According to PBEsol, BaCuF6 in R-3m has an average volume per atom of 13.6 Å3/atom.
According to PBEsol, Fr₃OI in P6₃/mmc has an average volume per atom of 41.1 Å3/atom.
According to r²SCAN+rVV10, MoWNb₂ in P4/mmm has an average volume per atom of 16.6 Å3/atom.
At the PBEsol level, IrRhZnAl in P-43m shows an average volume per atom of 13.2 Å3/atom.
According to r2SCAN, Ru2CoNiAl4 in I4/mmm has an average volume per atom of 12.5 Å3/atom.
According to PBEsol, Ga₂InAsSb₂ in Imm2 has an average volume per atom of 28.3 Å3/atom.
At the PBEsol level, AgPtPdIrO₆ in R3 shows an average volume per atom of 11.6 Å3/atom.
At the PBEsol level, Hg₅ZnCd₂S₂Te₆ in Cm shows an average volume per atom of 31.1 Å3/atom.
According to MACE-MPA-0 (machine-learned potential), SnLu₂Te in I4̄2d has an average volume per atom of 40.0 Å3/atom.
At the SevenNet-l3i5+D3(BJ) (machine-learned potential) level, SnAl₂MgAs₄ in I4̄2m shows an average volume per atom of 25.1 Å3/atom.
At the rVV10 level, SnGa₂I₆ in R3 shows an average volume per atom of 40.1 Å3/atom.
At the r2SCAN level, Ti3CuAg2Al9 in R3 shows an average volume per atom of 17.5 Å3/atom.
According to PBEsol, Ga3Al3Sb2PAs3 in Cm has an average volume per atom of 24.2 Å3/atom.
According to GAM, In₂Ag₂Cu₄Au in C2/m has an average volume per atom of 17.0 Å3/atom.
At the PET-MAD-S 1.6+D3(BJ) (machine-learned potential) level, scheelite-type lithium scandium tetrafluoride shows an average volume per atom of 10.2 Å3/atom.
According to HSE06, ScSbS2 in C2/c has an average volume per atom of 23.7 Å3/atom.
According to PET-OMat-S (machine-learned potential), CdInGaSiAs4 in I-4 has an average volume per atom of 25.7 Å3/atom.
At the PBEsol level, Sc₈Te₇Se₅ in P1 shows an average volume per atom of 26.3 Å3/atom.
According to r2SCAN, Sn₂Ir₆GeB₆ in Fmmm has an average volume per atom of 12.6 Å3/atom.
At the MACE-MPA-0 (machine-learned potential) level, Sr₂NaO₆I in Fm3̄m shows an average volume per atom of 13.9 Å3/atom.
According to MACE-MPA-0 (machine-learned potential), CuBaTe₂ in P4/nmm has an average volume per atom of 31.8 Å3/atom.
At the rVV10 level, W₆SeS₃ in Amm2 shows an average volume per atom of 17.6 Å3/atom.
At the EAM (force field) level, Co4NiCu in P3m1 shows an average volume per atom of 11.2 Å3/atom.
According to PBEsol, strontium metatantalate (SrTa₂O₆) in P3̄1m has an average volume per atom of 14.3 Å3/atom. In the lab, SrTa2O6 (Pnma) shows a volume of 13.12 Å³/atom (diffraction).